DFT results

formula, space group, case, method, remark, volume [Å³ per atom], observed
WLa2S6, "R-3, no. 148", at p = 4.5 GPa, optB88-vdW, -, 21, -
HgZnS2, P63mc, +1.6% uniaxial strain along [11-20], Stillinger-Weber (force field), -, 22, -
SnGeSi6, P-42m, -, LDA, -, 22, -
Co2GeSi, "P2_1, no. 4", -, MACE-MPA-0 (machine-learned potential), -, 12, -
H4AlNF4, I4/mcm, -, PBE+D3(BJ), -, 8, H4AlNF4 (P42/mbc): volume = 8.12 Å³/atom (diffraction)
BiCuSeCl2, "Cmcm, no. 63", -, MACE-MPA-0+D3(BJ) (machine-learned potential), -, 23, -
Mn3ZnN, Pm-3m, -, r²SCAN, doubtful, 12, volume = 11.88 Å³/atom (diffraction)
orthorhombic MgSiN2, "Pna2_1, no. 33", -0.5% (010) biaxial strain, PET-OMAD-S (machine-learned potential), -, 11, -
moschelite (HgI), I4/mmm, -, r²SCAN+D3(BJ), -, 36, volume = 35.39 Å³/atom (diffraction)
willemite-II Si3N4, -, -, vdW-DF-cx, -, 10, Si3N4 (P63/m): volume = 10.42 Å³/atom (diffraction)
In4TeSeS2, "P3m1, no. 156", -, PBE+D3(BJ), -, 29, -
TeSMo2O12, "I4mm, no. 107", -, PET-OMAD-S (machine-learned potential), -, 15, -
Co3Mn4DyO12, "Im-3, no. 204", -, PBE+U, -, 10, -
InTe2, "P-3m1, no. 164", -2% (001) biaxial strain, GGA-PBE, -, 30, -
AlInFe2Sc4, "Pmmm, no. 47", -, MACE-MPA-0 (machine-learned potential), -, 18, -
AgNO3, "R-3c, no. 167", -, LDA, -, 12, AgNO3 (Pbca): volume = 12.97 Å³/atom (diffraction)
SnPb2Ge, "P-4m2, no. 115", -, r²SCAN, -, 35, -
NiAs-type TiS, -, -, PET-OMat-S (machine-learned potential), -, 15, volume = 15.18 Å³/atom (diffraction)
BC2N, Pmm2, +3% uniaxial strain along [010], GGA-PBE, -, 6, -
MgW, Cmmm, -, GGA-PBE, -, 17, MgW (P2/c): volume = 32.58 Å³/atom (diffraction)
WHf4Si5, "R-3m, no. 166", at p = 6 GPa, GGA-PBEsol, -, 17, -
Cd4Zn3Se7, Imm2, -, PET-OMAD-S+D3(BJ) (machine-learned potential), -, 25, -
SnGeSi2O8, "C2, no. 5", +1.2% (001) biaxial strain, GGA-PBEsol, -, 16, -
SnSb2Se2Te2, R3m, +2% uniaxial strain along [1-100], rev-vdW-DF2, -, 30, -